DFT results

Crystal  Symmetry  System  Theory  E$_{f}$ [eV per atom]  expt.
ZrTiSb  I4/mmm  no spin  r2SCAN  -0.73  -
cubic Laves phase ThRu$_{2}$  -  -  r2SCAN  -0.30  formation enthalpy = -86.5 kJ/mol (give or take 0.017, by direct synthesis calorimetry)
WFe$_{15}$  Pm-3m, no. 221  -  r2SCAN  0.03  -
NiVO$_{4}$  C2/m, no. 12  -  HSE06  -1.77  -
Bi$_{2}$CuFeO$_{6}$  R3, no. 146  -  r2SCAN+U  -1.24  -
CrTi$_{2}$F$_{9}$  C2, no. 5  -  r2SCAN+U  -3.46  -
V$_{2}$GaC  P6$_{3}$/mmc, no. 194  -  PBEsol  -0.59  -
FeSbTe  P2$_{1}$/c, no. 14  no spin  r2SCAN  0.02  -
Ti$_{3}$Rh$_{2}$In$_{3}$  P-62m, no. 189  -  r2SCAN  -0.56  -
InO(OH)  Pmn2$_{1}$, no. 31  -  r2SCAN  -1.58  -
MgZnTe$_{2}$  Pmn2$_{1}$, no. 31  -  r2SCAN+rVV10  -0.77  -
TbCoGa$_{4}$Ge  P4/mmm, no. 123  -  r2SCAN  -0.41  -
Lu$_{3}$Os$_{4}$Si$_{13}$  Pm-3n, no. 223  -  r2SCAN  -0.43  -
Sr$_{3}$Ga(BO$_{3}$)$_{3}$  R-3, no. 148  -  r2SCAN  -2.89  -
Cu$_{2}$GaAlS$_{4}$  I-4, no. 82  -  HSE06  -0.86  -
RbAlP  C2/m, no. 12  -  r2SCAN  -0.58  -
cubic perovskite BaMoO$_{3}$  -  -  r2SCAN  -2.64  formation enthalpy = -1234 kJ/mol, or -2.558 eV/atom
rhombohedral BaCeO$_{3}$  R-3c, no. 167  -  r2SCAN  -3.42  BaCeO3 (Pnma): formation enthalpy = -1686.5 kJ/mol (298.15 K, calorimetry)
chalcopyrite LiAlTe$_{2}$  -  -  r2SCAN+rVV10  -0.83  -
Sc4TeS2  Cmcm  -  r2SCAN  -1.59  -
YPdZn  Pnma  no spin  r2SCAN  -0.77  -
Cd$_{3}$Se$_{2}$S  P3m1, no. 156  -  r2SCAN+rVV10  -0.74  -
Li$_{4}$Ni$_{3}$Ti$_{3}$Nb$_{2}$O$_{16}$  P1, no. 1  -  r2SCAN+U  -2.59  -
TaFeAs  Pnma, no. 62  -  r2SCAN  -0.26  -
CsBaBi  F-43m, no. 216  -  r2SCAN+rVV10  -0.69  -
SrV$_{3}$O$_{8}$  C2/m, no. 12  -  r2SCAN+U  -2.63  -
NaSi  C2/c, no. 15  -  r2SCAN  -0.07  -
Ga2SnTe  I-42d  -  r2SCAN  -0.19  -
FeAlGe  Fddd, no. 70  -  r2SCAN  -0.03  -
Zn$_{3}$Te$_{2}$S  Cc, no. 9  -  r2SCAN+rVV10  -0.65  -
LiGeSbTe3  P3m1  -  r2SCAN+rVV10  -0.34  -
C15 ZrZn$_{2}$  -  no spin  r2SCAN  -0.33  ZrZn2 (Fd-3m): formation enthalpy = -148 kJ/mol (298 K)